First-principles data

Crystal	Symmetry	System	observed	Theory	Remark	Result
Ti₇C₂N₅	C2/m	substitutional phosphorus on the nitrogen site (site 2 of 3), dopant: P, 20%	-	MS2	-	density of states within about 0.4 eV of the Fermi energy 0.392 states/eV per atom
Ni2AuSn4	R-3m	neutral Sn-on-Ni antisite, 28-atom cell	-	DFT (PBEsol)	-	density of states within about 0.4 eV of the Fermi energy 0.378 states/eV per atom
Zr₂Ta₃C₅	R-3m	substitutional oxygen on the carbon site (site 3 of 3), dopant: O, 20%	-	DFT (PBEsol)	-	density of states within about 0.4 eV of the Fermi energy 0.379 states/eV per atom
PtAuAg₂	Pmm2	neutral silver vacancy defect (next to 6 Ag, 4 Au and 2 Pt), simulation box of 32 atoms	-	r2SCAN+D3(BJ)-ATM+SOC	-	density of states within about 0.4 eV of the Fermi energy 0.398 states/eV per atom
Ca₄MgIn₃	R-3m	substitutional tin on the indium site (14-fold site), sublattice concentration 1/12	-	r2SCAN meta-GGA	-	density of states within about 0.4 eV of the Fermi energy 0.431 states/eV per atom
AgGa₂Se₄	P-42m	substitutional lithium on the silver site, sublattice concentration 1/4	-	HSE06 hybrid DFT	-	density of states within about 0.4 eV of the Fermi energy 0.370 states/eV per atom
orthorhombic thulium manganite	-	-	ordered moment 3.75 μB (orthorhombic perovskite, for Mn, 2 K, neutron powder diffraction)	r2SCAN meta-GGA	-	density of states within about 0.4 eV of the Fermi energy 0.521 states/eV per atom; DOS spin polarization near EF -54.95 %; highest spin magnetic moment among all atomic sites 3.554 μ_B
PdCuTe₄	P2/m	substitutional phosphorus on the tellurium site (next to 1 Cu and 2 Pd), sublattice concentration 1/32	-	r2SCAN meta-GGA	-	density of states within about 0.4 eV of the Fermi energy 0.486 states/eV per atom
Sr₂Ag₄SbAs₃	P-4m2	neutral strontium vacancy defect, simulation box of 30 atoms	-	HSE06 hybrid DFT	-	density of states within about 0.4 eV of the Fermi energy 0.267 states/eV per atom
O3-sodium titanium disulfide	R-3m	neutral titanium vacancy defect, simulation box of 28 atoms	-	rev-vdW-DF2	-	density of states within about 0.4 eV of the Fermi energy 0.400 states/eV per atom
HfNb₂TiO₈	C2	neutral oxygen vacancy defect (next to 2 Nb and 1 Ti), simulation box of 36 atoms	-	HSE06 hybrid DFT	-	density of states within about 0.4 eV of the Fermi energy 0.072 states/eV per atom; DOS spin polarization near EF 48.58 %; highest spin magnetic moment among all atomic sites 0.694 μ_B
TiAl₂	Cmmm	substitutional silver on the titanium site, dopant: Ag, 8.33%	-	DFT-LDA	-	density of states within about 0.4 eV of the Fermi energy 0.493 states/eV per atom
CuMn₂Sn₂	P2/c	-	-	DFT (PBEsol)	-	density of states within about 0.4 eV of the Fermi energy 0.622 states/eV per atom; DOS spin polarization near EF -4.83 %; highest spin magnetic moment among all atomic sites 2.466 μ_B
ScGeO	P4/nmm	N substituting for O, 1 in 8	-	DFT-LDA	doubtful	density of states within about 0.4 eV of the Fermi energy 0.204 states/eV per atom
Hf₆VBi₂	P31m	-	-	HSE06 hybrid DFT	-	density of states within about 0.4 eV of the Fermi energy 0.573 states/eV per atom
HfNb₂VO₈	Cmmm	substitutional chlorine on the oxygen site (next to 1 Hf and 2 Nb), sublattice concentration 1/16	-	r2SCAN+rVV10	-	density of states within about 0.4 eV of the Fermi energy 0.174 states/eV per atom; DOS spin polarization near EF 94.39 %; net spin magnetic moment per cell 5 μ_B; highest spin magnetic moment among all atomic sites 1.904 μ_B